Computed values

ThCr2Si2-type Rh2BaAs2(101) slab, 7.7 Å film
functional: PBEsol
surface energy: 0.9 J/m2

SnZrS2Se2 (space group Pm, No. 6), freestanding sheet, 2 layers
functional: HSE06
remark: doubtful
electron affinity: 6.2 eV

CuPt-type In0.5Ga0.5As, Hg on the In site, 1 in 7
functional: PBE
substitution energy: 1.2 eV

lithium tetrathiophosphate(100) slab (space group I-42m, No. 121), 13.9 Å film
functional: PW91
electron affinity: 3.3 eV

cubic perovskite RbMgF3 (space group Pm-3m)
functional: PBE+D3(BJ)
calculated widest gap near the Fermi level: 6.884 eV
calculated gap between filled and empty levels: 6.884 eV

zirconium chloronitride (space group R-3m, No. 166), freestanding sheet, 2 layers
functional: r2SCAN
ionization energy: 6.8 eV

GeSc2Se4 (space group I-4m2, No. 119)
functional: PET-OMAD-S (machine-learned potential)
volume: 23 Å³/atom

H2NiO2 (space group P-3m1, No. 164), freestanding sheet, 1 layer
functional: LDA
hole mass (harmonic mean over directions): 1.213 m_e
largest spin moment on one atom: 1.581 μB

ZnBe3STeSe2(010) slab (space group Cm, No. 8), 11.4 Å film
functional: HSE06@PBE
electron affinity: 3.9 eV

ferroelectric sodium nitrite, C on the N site, 25% C
functional: PBE
net spin moment of the cell: 1 μB
largest spin moment on one atom: 0.261 μB

ZrO2 (space group P42/nmc), (100) surface, 9.0 Å film
functional: PBE0@PBE
calculated smallest direct gap: 5.717 eV
measured: ZrO2 (tetragonal, P42/nmc): smallest direct gap = 5.87 eV (film, nanostructure, 5 nm layers in Al2O3 nanolaminate, Al2O3 absorption subtracted, optical transmission and reflection)

SnGeS3 (space group P21/c)
functional: HSE06
calculated smallest direct gap: 2.403 eV
measured: band gap = 2.23 eV

GaScGeSiO7 (space group P1, No. 1)
functional: PBEsol
mean electronic relative permittivity: 3.739
long-wavelength refractive index (mean over directions): 1.933

ordered In0.4Ga0.6As(100) slab (space group C2, No. 5), 13.9 Å film
functional: PET-OMat-S (machine-learned potential)
surface energy: 0.7 J/m2

TaIrSi2 (space group Pmn21), (110) surface, 10.0 Å film
functional: PBE
density of states within about 0.2 eV of the Fermi level: 0.469 states/eV per atom

HfTa2Nb4N7 (hafnium tantalum niobium nitride) (space group C2/m, No. 12), Pb on the Ta site, 1 in 6
functional: PBE
lattice constant a: 10.38 Å
lattice constant b: 3.146 Å
lattice constant c: 9.706 Å
mean distance from the doped site to its 6 nearest neighbours: 2.415 Å
change in volume per atom: 2.962 %

FeB-type titanium monosilicide(100) slab, 12.9 Å film
functional: PBEsol
work function: 3.0 eV

PtNiSi2 (platinum nickel silicide) (space group P4mm, No. 99), (110) surface plane, 9.2 Å film
functional: vdW-DF2
density of states within about 0.2 eV of the Fermi level: 0.226 states/eV per atom

ordered BiSbSe0.5Te2.5 (space group R3m, No. 160)
functional: PET-OMAD-S+D3(BJ) (machine-learned potential)
elastic constant C44: 38.63 GPa
Poisson's ratio (Hill average): 0.309

NbTa2CN2(010) slab (space group Amm2, No. 38), 4.6 Å film
functional: r2SCAN
remark: doubtful: it includes the strain energy of another functional's geometry
surface energy: 3.4 J/m2

ScHf2C3 (scandium hafnium carbide) (space group P-3m1, No. 164), neutral Sc on the Hf site, 24-atom cell
functional: PBEsol
mean outward shift of the defect site's first shell of neighbours: 0.019 Å
largest shift of a host atom: 0.023 Å

HfNi2Si2 (hafnium nickel silicide) (space group I4/mmm, No. 139), Ti on the Hf site, 1 in 5
functional: PBEsol
density of states within about 0.4 eV of the Fermi level: 0.558 states/eV per atom

ordered Sc0.5Ga0.5N (space group R-3m, No. 166), neutral vacancy on the Ga sublattice, 28-atom cell, from the pure elements
functional: PBE
remark: doubtful: it includes the strain energy of another functional's geometry
defect formation energy: 5.2 eV

Ti6NbN7 (titanium niobium nitride) (space group R-3m, No. 166), C on the N site (site 1 of 4), 14.3% C
functional: vdW-DF-cx
density of states within about 0.4 eV of the Fermi level: 0.415 states/eV per atom

Zr-Cu-Bi compound Zr6CuBi2 (space group P-62m, No. 189)
functional: PBE
density of states within about 0.4 eV of the Fermi level: 0.813 states/eV per atom

ordered Sn0.5Ge0.5O2 (space group P2/c, No. 13), H on the O site (next to 1 Ge and 2 Sn), 1 in 16
functional: SCAN
remark: doubtful: it includes the strain energy of another functional's geometry
substitution energy: 4.8 eV

yttrium orthoniobate(001) slab (space group P2/c, No. 13), 7.9 Å film
functional: SCAN
electron affinity: 3.5 eV

AuGaTe2 (gold gallium telluride) (space group R3m, No. 160)
functional: PBE
density of states within about 0.2 eV of the Fermi level: 0.268 states/eV per atom
mean Fermi velocity: 4.385 10⁵ m/s

Zr2NiAs2 (zirconium nickel arsenide) (space group P63/mmc, No. 194), Sc on the Zr site, 8.33% Sc
functional: PBEsol
remark: doubtful: the k-mesh, or the interpolation on it, may be too coarse
density of states within about 0.4 eV of the Fermi level: 0.240 states/eV per atom

GeSb2SeTe3 (space group R3m, No. 160), freestanding sheet, 1 layer
functional: rev-vdW-DF2
mean distance to the nearest neighbour: 2.925 Å
height between the outermost atoms: 10.88 Å
lattice constant a: 4.179 Å

ordered In0.75Ga0.25Te(100) slab (space group I-42m, No. 121), 4.1 Å film
functional: LDA
calculated smallest direct gap: 0.568 eV

ordered Mg0.5Cd0.25Zn0.25O(11-20) slab (space group P3m1, No. 156), 6.6 Å film
functional: PBE
remark: doubtful: it includes the strain energy of another functional's geometry
surface energy: 1.0 J/m2